DFT (PBE) predicts that matlockite-type BiOI has a volume per atom of 28.1 Å³ per atom. Measurements on it find a volume of 24.34 Å³/atom (295 K, diffraction). OFR2 gives Ni3Ti-type TiPd3 a lattice parameter along the a axis of 5.478 Å and a c-axis lattice parameter of 8.944 Å. As measured, it has a = 5.489, c = 8.964 Å. HSE06+D3 gives Sc5Ga3 [P63/mcm] a volume per atom of 20.0 Å³ per atom. B3LYP gives weissbergite (TlSbS2) [P-1] (remark: it relaxed far from the starting structure) a volume per atom of 33.6 Å³ per atom. When it is measured, the volume is 26.66 Å³/atom (diffraction). SCAN predicts that NdB4 [P4/mbm] has an enthalpy of formation of -0.60 eV atom⁻¹. In experiments on it, the formation enthalpy is -266 kJ/mol (give or take 0.016, at 298 K). AM05 predicts that 2D layered perovskite Cs3Sb2I9 has a volume per atom of 47.9 Å³ per atom. Experimentally, it has a volume of 45.73 Å³/atom (diffraction). r2SCAN0 gives tetragonal cobalt boride (Co2B) [I4/mcm] an enthalpy of formation of 0.00 eV atom⁻¹. LAK gives monoclinic Ba6BiB3S12 [P2_1/c] a volume per atom of 27.0 Å³ per atom. Measurements on it find a volume of 25.68 Å³/atom (293 K, diffraction). vdW-DF-cx gives cubic CsPbCl3 [Pm-3m] a volume per atom of 35.9 Å³ per atom. Experiment gives CsPbCl3 (Pm-3m) a volume of 35.22 Å³/atom (diffraction). r2SCANh predicts that Nd2Zr2O7 [Fd-3m] (remark: without LO-TO splitting) has an ω_max(Γ) of 762 1/cm. r2SCAN-L predicts that β-K3AlF6 [I4/m] has a calculated band gap Eg of 7.11 eV. PBE+D3 gives MgAl2O4 spinel [Fd-3m] an εs of 8.3. When it is measured, the static permittivity is 8 (spinel, 298 K, at 1 MHz). HSE06 with spin-orbit coupling gives defect chalcopyrite HgIn2Te4 [I-4] (on the r2SCAN+rVV10 structure) a calculated minimum vertical gap between the valence and conduction bands of 0.99 eV. In experiments on it, the band gap is 0.86 eV (defect chalcopyrite, 298 K, structure assignment uncertain). HSE06 hybrid DFT gives magnetite (Fe3O4) a lattice parameter along the a axis of 8.414 Å. When it is measured, a = 8.397 Å (298 K). rVV10 gives Ta3N5 [Cmcm] a lattice parameter along the a axis of 3.912 Å, a unit cell dimension b of 10.391 Å and a c-axis lattice parameter of 10.425 Å. Measurements on Ta3N5 (Cmcm) find a = 3.886, b = 10.212, c = 10.262 Å (diffraction, on the paper's own axes). r2SCAN meta-GGA gives monoclinic Zn2MoO4(TeO3) [P2_1] a calculated minimum vertical gap between the valence and conduction bands of 3.83 eV. r2SCAN meta-GGA gives cubic Co3Al2Si3O12 [Ia-3d] a lattice parameter along the a axis of 11.442 Å. When it is measured, a = 11.46 Å (diffraction). CAM-B3LYP predicts that tetragonal BiCuOSe [P4/nmm] (geometry optimized with r2SCAN) has a calculated band gap Eg of 3.54 eV. As measured, it has a band gap of 0.8 eV (ZrSiCuAs type, indirect). PET-OMATPES (a learned potential that was trained on r2SCAN), at its own relaxed structure and not DFT's predicts that α-Nb2C [Pnma] has a volume per atom of 14.2 Å³ per atom. RPA gives alpha-Co2Si (geometry optimized with r2SCAN) an atomisation energy per atom of 4.59 eV atom⁻¹. r2SCAN+D3 gives LaAl [Cmcm] an enthalpy of formation of -0.46 eV atom⁻¹. r2SCAN meta-GGA gives monoclinic KEuGeS4 [P2_1] a lattice parameter along the a axis of 6.665 Å, a unit cell dimension b of 6.752 Å, a c-axis lattice parameter of 8.613 Å and an angle β between lattice vectors a and c of 107.41 deg. G0W0@r2SCAN gives ZnSb2O6 [P42/mnm] (on the r2SCAN structure) a calculated band gap Eg of 3.24 eV. In experiments on it, the band gap is 3.38 eV (tri-rutile, single crystal, optical absorption). r2SCAN+D4 gives FeB-type HfSi [Pnma] an enthalpy of formation of -0.88 eV atom⁻¹. As measured, HfSi (Pnma) has a formation enthalpy of -142 kJ/mol (298 K).